*Ta(NH₂)Cl₃ → *Ta(HCl)(NH)Cl₂ on ε-TaN(101̄1) (N-terminated) by rev-vdW-DF2 -> dTS(N-H), breaking bond 1.74 Å, transition-state Cl–H distance for the bond being formed 1.37 Å, imaginary frequency of the transition state (magnitude, rigid slab) 123 cm-1, net QTAIM charge on the adsorbate in the transition state -0.44 e, ΔZPE‡ (forward) -0.18 eV
the reaction CH3CH(CH2)NCHCNC(CH2)CH2* → CH3CH(CH2)NCHCNCCH2* + CH2* on Ni-terminated δ-Ni2Si(100) (axes b < a < c) by optB88-vdW//rev-vdW-DF2 (remark: the same calculation in rev-vdW-DF2 missed its lab check) -> activation energy from the adsorbed reactant 1.36 eV
polar orthorhombic ZrO₂ (space group 29) with cation-site Cr at 12.5% and compensating O vacancies on 3.12% of the O sublattice, stress-free, one quasi-random Zr28Cr4O62 cell, uniform polarization reversal with oxygen crossing the cation planes, through Pbcm by r2SCAN+rVV10 (remark: this method missed its lab check; includes an atom's hop to another site; real films switch at far lower fields) -> homogeneous-switching coercive field from the path's steepest slope, forward 19.7 MV/cm, Ec (intrinsic, max. path slope, backward) 21.6 MV/cm
monoclinic ZrO2 (P21/c), interstitial F next to interstitial H, charge -1, spin 1/2, about C1 symmetry, nucleus: Zr with 7 O at 2.06 to 2.23 Å, 3.42 Å from the atom with the most spin by r2SCAN on HSE06 geometries (remark: this charge is never the stable one) -> spin-up minus spin-down electron count in the atom's Voronoi cell 0.036 electrons
an isolated pair of neutral H and Ti atoms, lowest electronic state found, head-on collision, by centre-of-mass energy by scalar-relativistic MP2 (remark: not checked against measurements) -> turning-point distance for a collision energy of 1 eV 1.193 Å, turning-point distance for a collision energy of 3 eV 1.082 Å, turning-point distance for a collision energy of 10 eV 0.866 Å, turning-point distance for a collision energy of 30 eV 0.647 Å, turning-point distance for a collision energy of 100 eV 0.4383 Å, turning-point distance for a collision energy of 300 eV 0.2786 Å
CInNb₂ MAX phase (#194) by r2SCAN -> lattice constant a 3.181 Å, c 14.450 Å; vs measured: a = 3.172, c = 14.37 Å (powder)
amorphous SiO2 with 4.1 OH per nm², band of the antisymmetric Si-O stretch of O bonded to two Si (the higher in wavenumber of 2 such; one mode per cell) at the reacting site after the step O-H* + O-SiCl3* → (O)2SiCl2* + HCl (earlier: SiCl4 binds at O-H and loses Cl as HCl), 1.5 nm² cell by PBEsol (remark: not checked against measurements; one small patch, and a learned potential made the glass; the product may have lower forms) -> IR band intensity per simulation cell (electric field along the surface normal) 260 km/mol
a parallel bilayer of PtS2 on GaS sliding from AbbA BcA to AbbA CaB stacking, sites lettered from the bottom, anions in capitals, strained to a common lattice by rev-vdW-DF2 (remark: not checked against measurements) -> lattice parameter a 3.573 Å, change in the potential step ΔV = V(vacuum above) − V(vacuum below) 127.6 mV, 2D switchable OOP polarization (half the absolute change in dipole moment per area) 0.565 pC/m
β-Si3N4(0001) with 6.0 OH and 6.0 NH per nm², reaction Ru(tmm)(CO)3 → Ru(tmm)(CO)2* + CO (Ru(tmm)(CO)3 = tricarbonyl(trimethylenemethane)ruthenium), 1.50 nm² cell, gas at 10 Pa by transition-state theory on optB88-vdW//r2SCAN+rVV10 (remark: r2SCAN+rVV10 missed its lab check on sticking probabilities; the slab has a lower form; with estimated vibrations) -> activation energy of the reaction from the adsorbed state, from the local Arrhenius slope at 250 °C 1.62 eV, log k (base 10, k in s⁻¹) for the surface reaction from the adsorbed state at 250 °C -2.3, base-10 logarithm of the reverse rate coefficient in s⁻¹ at 250 °C 8.0, log10 of the reactive sticking probability at 250 °C -13.9
bare Co(0001), reaction [C2H3O2]* + MoCl5 → Cl* + [C2H3O2]MoCl4* at a full inhibitor layer of acetic acid (bound by AcOH → C2H3O2* + ½ H2; 6.8 per nm²), 1.47 nm² cell, gas at 10 Pa by transition-state theory on rev-vdW-DF2//r2SCAN+rVV10 (remark: not checked against measurements; a chelated product may be lower; a product has no bond to the surface, and might desorb; an unconfirmed saddle; each molecule is taken to wait as the bound ion; with estimated vibrations) -> base-10 logarithm of the reverse rate coefficient in s⁻¹ at 400 °C -4.5
Cu₂Si₂Sr (#139) by r2SCAN (remark: not checked against measurements) -> λe-ph 0.297, transport electron-phonon coupling constant λtr along a 0.318, c-axis transport electron–phonon coupling constant 0.301, ωln (log-averaged phonon frequency) 20.3 meV
adsorbate-free Ir (111) facet, surface Ir atom (bonded to H and 9 Ir; level with the adsorbate-free surface's top heavy atom; one of 3 alike) beside the adsorbed product of the step SiHMe3 → SiMe3* + H*, coverage 0.98 per nm² by RPBE ΔSCF on r2SCAN+rVV10 geometries (remark: its lab check passed, but had no case like this; the product may have lower forms) -> Ir 4f7/2 core-electron binding energy (CEBE) from EF on a scale anchored to one measured line 60.33 eV, EB(Ir 4f7/2) − EB(substrate Ir 4f7/2) -0.48 eV
BeO (#186), (112̄0) prismatic stacking fault, with a shift of 1/2[1-101] by LDA on r2SCAN geometries (remark: not checked against measurements) -> fault energy per unit area 1157 mJ/m²
amorphous indium gallium zinc oxide with an atomic ratio of In:Ga:Zn = 4:1:1, O atom (bonded to 3 In and 1 Ga; 2.51 Å from the defect) at interstitial H (charge -1; as H on metal; nearest metals In at 1.8 Å, In at 2.1 Å, Zn at 2.2 Å, Zn at 2.8 Å and Ga at 3.0 Å) by r2SCAN (remark: such values missed their lab check; a learned potential made the glass; the structure isn't a minimum in HSE06; usually not the lowest form at this charge) -> oxygen-17 quadrupolar coupling C_Q 2.47 MHz, quadrupole asymmetry parameter η 0.37
gaseous In(NMe3), name: (trimethylamine)indium by r2SCAN-D4//ωB97X-D3(BJ) (remark: not checked against measurements; more diffuse functions might bind the anion more; the ion is at best metastable; a dipole-bound anion wouldn't show in this basis) -> EA (adiabatic) 0.22 eV
Pt (Fm-3m), Zr on Pt's site at the intrinsic stacking fault on (111) by r2SCAN -> QTAIM charge of Zr in the site adjacent to the fault plane 1.95 e, shortest interatomic distance from Zr at the site adjacent to the fault plane (closest site) 2.788 Å, Bader charge of Zr far from the fault 1.95 e, Zr nearest-neighbour distance far from the fault plane 2.781 Å, relaxation volume at a bulk-like site far from the fault plane 4.2 Å^3
Hf₀.₅Zr₀.₅O₂ in space group Pca2₁ (No. 29), (101) film at +2% biaxial strain, one quasi-random Hf16Zr16O64 cell by r2SCAN+rVV10 -> CN_eff(Hf) 6.7, average length of bonds to Hf 2.144 Å, CN_eff(Zr) 6.7, average length of bonds to Zr 2.155 Å, CN_eff(O) 3.4, average length of bonds to O 2.149 Å
clean (001)-oriented C54 TiSi₂ surface, surface Ti atom (bonded to 8 Si, and to N of the adsorbate; level with the adsorbate-free surface's top heavy atom) beside intact adsorbed NH3, coverage 0.64 per nm² by r2SCAN on r2SCAN+rVV10 geometries (remark: the thin slab distorts; the surface is metastable, as it has a lower form) -> ground-state QTAIM charge of Ti 1.33 e, atoms-in-molecules (AIM) charge on Ti with the core vacancy present and its charge counted 0.93 e
tetragonal O₃PbTi (#99), point defect Bi_{Pb} by DD-RSH-CAM (remark: spin-orbit coupling matters here, and is left out; this method missed its lab check) -> donor level (0/+) above Ev 2.81 eV, donor ionization energy (0/+) 1.07 eV
gas-phase reaction Mo(tBu)F5 → MoF5 + tBu by a collision-limit estimate on r2SCAN-D4//PBE0-D3(BJ) (remark: not checked against measurements) -> log10(k∞,max/s⁻¹) at 200 °C 8.8, log10(k∞,max/s⁻¹) at 300 °C 10.8, log10(k∞,max/s⁻¹) at 400 °C 12.2
antipolar orthorhombic (Pbca) Hf0.5Zr0.5O2 with Sc on 3.12% of the cation sites and Ta on 3.12% of the cation sites, stress-free, one quasi-random Hf15Zr15ScTaO64 cell by LDA (remark: not checked against measurements) -> ΔE vs. Pca2_1 -15.9 meV per formula unit
one Rh atom on suspended single-layer h-BN with a double vacancy, where it lands by r2SCAN+rVV10 (remark: this method missed its lab check) -> distance of the atom from the monolayer mid-plane 0.83 Å
MgO, point defect Ni_{Mg}, charge +2, no free-carrier scattering, 1e20 defects/cm³ by r2SCAN + T-matrix and Boltzmann transport (remark: this method missed its lab check on dopants that give free carriers; the defect's scattering is probably a little low) -> mode-averaged phonon-defect scattering rate at ν = 2 THz 0.26 ns⁻¹, mode-averaged phonon-defect scattering rate at ν = 3 THz 1.5 ns⁻¹, mode-averaged phonon-defect scattering rate at ν = 4 THz 6.8 ns⁻¹, mode-averaged phonon-defect scattering rate at ν = 6 THz 89 ns⁻¹, mode-averaged phonon-defect scattering rate at ν = 8 THz 100 ns⁻¹, mode-averaged phonon-defect scattering rate at ν = 12 THz 140 ns⁻¹
dissociative electron attachment to gas-phase CHClI₂ yielding CHI₂⁻ + Cl by B2GP-PLYP-D3(BJ)//ωB97X-D3(BJ) (remark: not checked against measurements) -> thermodynamic energy threshold E_thr at 0 K 1.23 eV
gas-phase dissociative ionization e⁻ + ZnMe(SiMe3) → Zn(SiMe3)⁺ + CH3 + 2 e⁻ by PBE0-D3(BJ)//ωB97X-D3(BJ) (remark: not checked against measurements) -> thermodynamic energy threshold E_thr at 0 K 8.79 eV
elementary step CH₂CHCCH₂O* + O* → CHCHCCH₂O* + OH* on Ru(101̄1) by rev-vdW-DF2 -> dTS(C-H), breaking bond 1.47 Å, transition-state H–O distance for the bond being formed 1.27 Å, imaginary frequency of the transition state (magnitude, rigid slab) 1541 cm-1, net QTAIM charge on the adsorbate in the transition state -1.70 e, ΔZPE‡ (forward) -0.13 eV
gaseous MoCl5(SMe), name: pentachloro(methanethiolato)molybdenum by ωB97X-D3(BJ) -> shortest Mo–Cl bond length (central atom to ligand) 2.222 Å, longest Mo–Cl distance from the central atom to a ligand 2.371 Å, distance between Mo and S 2.478 Å, smallest Cl–Mo–Cl bond angle 87 degrees, ∠(Cl–Mo–Cl)_max 172 degrees, smallest Cl–Mo–S valence angle 67 degrees
Hf₀.₅Zr₀.₅O₂:Nb,N (antipolar Pbca, Nb = 6.25% of cations, N = 3.12% of anions), stress-free, one quasi-random Hf15Zr15Nb2O62N2 cell by r2SCAN+rVV10 -> volume per cation site 33.15 Å^3
detachment of CH₃CH(CH₃)NC(CH₃)NC(CH₃)CH₃ from the Cu adatom of Cu(CH₃CH(CH₃)NC(CH₃)NC(CH₃)CH₃)* on Cu(111), with CH₃CH(CH₃)NC(CH₃)NC(CH₃)CH₃ remaining on the surface by harmonic transition-state theory on r2SCAN+rVV10//rev-vdW-DF2 (remark: the same calculation in rev-vdW-DF2 missed its lab check on barriers) -> log10 kf(200 °C) in s⁻¹ 1.5, log10 kf(300 °C) in s⁻¹ 3.0, log10 kf(400 °C) in s⁻¹ 4.1, log10 of the reverse rate coefficient in s⁻¹ per surface site at 300 °C, for unit coverages of the reacting species 10.8
gas-phase reaction WO2Br2 → WOBr2 + O by a collision-limit estimate on r2SCAN-D4//PBE0-D3(BJ) with Lindemann falloff (remark: not checked against measurements; a ground state's spin is unsure) -> log10 of the upper-bound first-order rate constant (s⁻¹) at 300 °C under 100 Pa of N₂ -45.7
amorphous indium gallium zinc oxide with an atomic ratio of In:Ga:Zn = 2:3:1, Ga atom (neighbours O at 1.83, 1.84 and 1.91 Å; nearest metal Zn at 3.12 Å; 1.85 Å from the defect) with the most spin in its sphere at an O vacancy (charge +1; the missing O was bonded to 2 Ga and 1 Zn; nearest metals Ga at 1.8 Å, Zn at 2.0 Å, In at 2.5 Å, Ga at 3.0 Å and Zn at 3.2 Å) by LAK on r2SCAN geometries (remark: not checked against measurements; a learned potential made the glass; it may ionize in a larger cell; the isotropic part lacks core polarization; this form is never the stable one in HSE06) -> isotropic hyperfine parameter for ⁶⁹Ga 2179 MHz, smallest-magnitude principal value of the ⁶⁹Ga hyperfine tensor 2114 MHz, gallium-69 principal hyperfine parameter A of intermediate magnitude 2115 MHz, ⁶⁹Ga hyperfine coupling Azz (largest-magnitude principal value) 2309 MHz
Ge(100)-(2×1), with one H on each dimer atom, etch step (*Ge)2(*GeH)GeH + F(g) → (*Ge)2(*GeH)Ge• + HF(g) (F• taking H), 1.28 nm² cell by HSE06-D3(BJ)//r2SCAN+rVV10 (remark: not checked against measurements) -> reaction energy from separated reactants to separated products -2.80 eV, E(adsorbed products) − E(separated reactants) -2.94 eV, desorption energy E_des of the volatile product 0.15 eV